DFT results

PBE predicts that TaWMo2 (P2/m) has a formation energy of -0.09 eV per atom.
PBEsol predicts that LiCaIn2 (F-43m) has a density of 4.955 g/cm³, a mean distance to the nearest neighbour of 3.111 Å, a lattice constant a of 7.185 Å and a mean distance from the Ca site to its 8 nearest neighbours of 3.111 Å.
r2SCAN predicts that alpha-NaCoO2 has a computed band gap of 1.71 eV.
PBEsol gives HfTaN2 (P-6m2) (at 2 GPa) a lattice constant a of 3.009 Å, a lattice constant c of 5.500 Å, a density of 14.92 g/cm³ and a mean distance to the nearest neighbour of 2.202 Å.
rev-vdW-DF2 gives HfNbSe2Te2 (P3m1) a formation energy of -0.79 eV per atom.
PBEsol predicts that 3C-AlN has a bulk modulus of 199 GPa. When AlN (wurtzite, P63mc) is measured, the bulk modulus is 207.9 GPa.
CHGNet 0.3.0 (machine-learned potential) predicts that Ti5VO10 (Amm2) (+1% biaxial strain in the (001) plane) has a volume of 11.9 Å³ per atom.
PBE gives In3GaP4 (P-4m2) a volume of 25.0 Å³ per atom.
PBEsol predicts that Ni4Pt2Si3 (Amm2) (+0.5% uniaxial strain along [010]) has a density of states within about 0.2 eV of the Fermi level of 0.247 states/eV per atom.
AM05 gives rock-salt NiH a volume of 6.2 Å³ per atom.
r2SCAN predicts that Lu2Si2O7 (P21/m) (remark: doubtful) has a hole mass (harmonic mean over directions) of 2.109 m_e.
PBE+D3(BJ) predicts that WTe2 (Pmn21) (+1% uniaxial strain along [010]) has a density of states within about 0.4 eV of the Fermi level of 0.306 states/eV per atom, an energy relative to the unstrained cell of 1.153 meV/atom and a uniaxial stress, positive in tension of 1.434 GPa.
vdW-DF2 gives VAsO5 (P-1) (+1% biaxial strain in the (001) plane) a volume of 16.0 Å³ per atom. Experimentally, unstrained VAsO5 (P21/c) has a volume of 11.92 Å³/atom (298 K, diffraction).
r2SCAN gives CoCu (P-6m2) (+0.75% biaxial strain in the (10-10) plane) a net magnetic moment of 0.89 μB per atom.
revPBE gives a 2D form of SnSO4 an electron affinity of 3.36 eV.
PET-OMAD-S (machine-learned potential) predicts that YGaPb (P-62m) has a formation energy of -0.44 eV per atom.